Simulation summary

With LAK, we obtain for jeppeite (K2Ti6O13) (space group C2/m) a calculated band gap E_g of 3.36 eV. Measurements on it find a band gap of 3.5 eV (powder).

Calculations on Bi2MnTe4 (space group #166) with DFT-PBE yield a C33 of 9.9 GPa, a C44 of 6.1 GPa and a C66 of 18.5 GPa.

With HSE06+D3, we obtain for cubic SrF2 (space group Fm-3m) a θ_D of 378 K. Experimentally, it has a Debye temperature of 382 K (fluorite, low-temperature limit).

Calculations on Ba-I with B3LYP yield a bulk modulus K of 9 GPa. Experimentally, it has a bulk modulus of 9.76 GPa (bcc, 293 K).

With revPBE, we obtain for EuBiW2O9 (space group Pnma) a lattice constant a of 33.306 Å, a unit-cell parameter b of 5.782 Å and a unit-cell edge length c of 4.070 Å. Experimentally, it has a = 32.295, b = 5.652, c = 3.985 Å (293 K, diffraction, on the paper's own axes).

Calculations on CeMoO4Cl (space group #7) with hybrid DFT (HSE06) (remark: in its own antiferromagnetic order) yield a total magnetic moment per atom of 0.00 μ_B/atom.

With DFT (LDA), we obtain for MnP-type PtGe (space group #62) a lattice constant a of 5.700 Å, a unit-cell parameter b of 3.685 Å and a unit-cell edge length c of 6.035 Å. Experiment gives it a = 5.75, b = 3.72, c = 6.11 Å (powder, X-ray diffraction, on the paper's own axes).

With vdW-DF2, we obtain for C15 ZrFe2 a C33 of 186 GPa, a C44 of 65.2 GPa and a C66 of 65.2 GPa.

Calculations on MnBr2 (space group #164) with MS2 (remark: in its own antiferromagnetic order) yield a total magnetic moment per atom of 0.00 μ_B/atom.

Calculations on ThOS (space group #129) with HSEsol yield an E_form of -3.32 eV per atom.

Calculations on Cr3Si-type V3Ge with SCAN yield a total magnetic moment per atom of 0.13 μ_B/atom.

Calculations on tetragonal spinel Mn3O4 with HSEsol yield a spin magnetic moment of Mn of 4.00 μ_B. In the lab, Mn3O4 (I41/amd) shows an ordered moment of 4.65 μB (for Mn, the largest, on the Mn²⁺ site, at 4.2 K, by neutron diffraction).

Calculations on NaSb (space group P21/c) (on the r2SCAN+rVV10 structure) with G0W0 from HSE06 yield a calculated minimum direct band gap of 1.38 eV. Experimentally, it has a band gap of 0.8 eV (monoclinic, approximate).

Calculations on YCu2 (space group #74) with vdW-DF2 yield an E_form of -0.39 eV per atom.

With HSEsol, we obtain for scheelite CaWO4 a θ_D of 339 K. Measurements on it find a Debye temperature of 355 K.

With DFT (r2SCAN), we obtain for Cs2AgVS4 (space group #70) an E_form of -1.17 eV per atom.

With RPBE, we obtain for Li2WO3(TeO3) (space group #14) a mean atomic volume of 13.5 Å³ per atom. Experimentally, it has a volume of 12.21 Å³/atom (293 K, diffraction).

Calculations on Ni2SiO4 spinel with PBE+D3 (remark: D3 may have made this false; in its own antiferromagnetic order) yield a total magnetic moment per atom of 0.00 μ_B/atom.

With vdW-DF-cx, we obtain for BaAl4Se7 (space group #7) a mean atomic volume of 25.9 Å³ per atom. As measured, it has a volume of 25.32 Å³/atom (93 K, diffraction).

Calculations on B3 BeTe with r2SCANh yield a mean atomic volume of 22.5 Å³ per atom.

With BLYP, we obtain for Na2O2 (space group #189) a lattice constant a of 6.303 Å and a unit-cell edge length c of 4.547 Å. In experiments on Na2O2 (P-62m), a = 6.22, c = 4.47 Å.

With vdW-DF-cx, we obtain for antifluorite Mg2Pb a lattice constant a of 6.858 Å. Experimentally, it has a = 6.836 Å (300 K).

Calculations on beta-LiGaO2 with r2SCANh yield a calculated minimum direct band gap of 4.90 eV. Measurements on it find a band gap of 5.6 eV (powder, optical band gap).

With B3LYP, we obtain for Ru2Si3 (space group #60) an E_form of -0.58 eV per atom.